DFT results

beta-MoSi$_{2}$ (No. 180) by mTASK → median optical transition energy 3.921 eV
Ta12RhAuSb2 (Pmm2), +0.8% biaxial strain in the (001) plane by r2SCAN+SOC → atomic volume 18 Å^3/atom
Zr3Te2 (I4/mmm) by r2SCAN+rVV10 (remark: doubtful: it includes the strain energy of another functional's geometry) → enthalpy of formation -0.9 eV per atom
triclinic ZnScAlSeTe$_{3}$ (No. 1) by MACE-MPA-0 (machine-learned potential) → enthalpy of formation -0.7 eV per atom
orthorhombic Hf$_{5}$ZrAlAs$_{2}$ (No. 38) by PET-MAD-S 1.6 (machine-learned potential) → enthalpy of formation -0.7 eV per atom
tetragonal MgFePd$_{6}$ (No. 123) by EAM (force field) → bulk elastic modulus 157 GPa
trigonal MoSn$_{3}$S$_{2}$Se$_{6}$ (No. 156) by r2SCAN+rVV10 → enthalpy of formation -0.4 eV per atom
Na4C4P3N (Fmm2), C2 order by DFT-LDA (remark: doubtful: it includes the strain energy of another functional's geometry) → total-energy difference E − E(ordered Fmm2) 3.331 meV atom⁻¹
In3NAs2 (P3m1), at 1 GPa by DFT (PBEsol) → theoretical band-gap energy 0.0 eV
monoclinic Pb$_{3}$S$_{2}$Se (No. 15) by DFT (PBEsol) (remark: without LO-TO splitting) → highest-frequency Γ mode without LO–TO splitting 208 cm^-1
trigonal BaSi$_{2}$ (No. 164), +1.6% uniaxial deformation along [11-20] by HSE06 hybrid DFT → theoretical band-gap energy 0.0 eV [lab value: unstrained BaSi2 (Pnma): band gap 1.3 eV]
rhombohedral Cd$_{3}$ZnSe$_{2}$Te$_{2}$ (No. 160) by DFT (PBEsol) (remark: doubtful: the gap is so narrow that the bands may be inverted) → CBM effective mass 0.04 m0
monoclinic Sn$_{2}$H$_{2}$Cl$_{4}$ (No. 14), ε$_{biax}$ = +1% in the (001) plane by r2SCAN+rVV10 → atomic volume 25 Å^3/atom
trigonal Ba$_{2}$PbTe$_{3}$ (No. 164) by PBE0-1/3 → theoretical smallest direct gap 3.361 eV
trigonal MgHg$_{4}$S$_{5}$ (No. 156), -1% uniaxial deformation along [1-100] by DFT (PBEsol) → atomic volume 25 Å^3/atom
C6H22F4N2Sn (P-1) by rVV10 → CBM effective mass 0.84 m0
chalcopyrite CuGaS$_{2}$, -0.75% uniaxial deformation along [100] by DFT-LDA → hole effective mass m$_{h}$* harmonically averaged over directions 0.394 m0 [lab value: unstrained CuGaS2 (I-42d): hole mass 0.69 m_e (single crystal, Hall-effect analysis)]
monoclinic C$_{4}$H$_{10}$Cl$_{2}$N$_{10}$Zn (No. 15), at 12 GPa by HISS → theoretical smallest direct gap 6.302 eV
hexagonal EuAuBi (No. 194) by HSE06 hybrid DFT → magnetization M 2.3 μB/atom
rhombohedral Y$_{6}$MoO$_{12}$ (No. 148) by r2SCAN+D3(BJ) → ε$_{s}$ 26
triclinic Sn$_{2}$S$_{3}$Se (No. 2), ε$_{biax}$ = -1.2% in the (001) plane by PBEsol0 → theoretical smallest direct gap 2.192 eV
C10H4Cl2N2S (P-1), at 6 GPa by DFT-LDA → theoretical smallest direct gap 1.112 eV
triclinic C$_{6}$H$_{3}$F$_{5}$O$_{3}$Se (No. 2), at 0.5 GPa by HSE06+D3(BJ) → atomic volume 11 Å^3/atom
tetragonal Ti$_{4}$CrN$_{4}$ (No. 87) by PET-OMat-S (machine-learned potential) → frequency of the lowest Γ-point optical mode (negative values denote imaginary frequencies) 88.90 cm^-1
monoclinic C$_{12}$H$_{8}$N$_{4}$O$_{2}$ (No. 12) by DFT-LDA → theoretical band-gap energy 1.1 eV
cubic TiCu$_{5}$ (No. 216) by EAM (force field) → longitudinal wave velocity of the polycrystalline aggregate 4.704 km/s, polycrystalline transverse sound velocity 2.495 km/s, elastic-constant Debye temperature T$_{D}$ 351.9 K
tetragonal TiIr (No. 123) by WC → theoretical band-gap energy 0.0 eV [lab value: TiIr (phase not stated): band gap 0 eV (a metal, no gap)]
MoW2S8 (P-3m1) by DFT-LDA → average DOS within approximately ±0.4 eV of the Fermi level 0.491 states/eV per atom
monoclinic MgCdAgInS$_{4}$ (No. 8), shear strain of +1.8% between the [001] and [010] directions by HSEsol → theoretical band-gap energy 1.4 eV
tetragonal Pb$_{3}$Ge$_{2}$Sn (No. 119), ε$_{biax}$ = -0.75% in the (001) plane by r2SCAN meta-GGA → strain component in the direction normal to (001) 0.940 %
monoclinic AgCdAlTe$_{3}$ (No. 8), ε$_{biax}$ = +0.8% in the (001) plane by DFT (PBEsol) (remark: doubtful) → hole effective mass m$_{h}$* harmonically averaged over directions 0.164 m0
tetragonal La$_{3}$Mn$_{2}$N$_{3}$P$_{2}$ (No. 139) by HSE06 hybrid DFT → magnetization M 0.4 μB/atom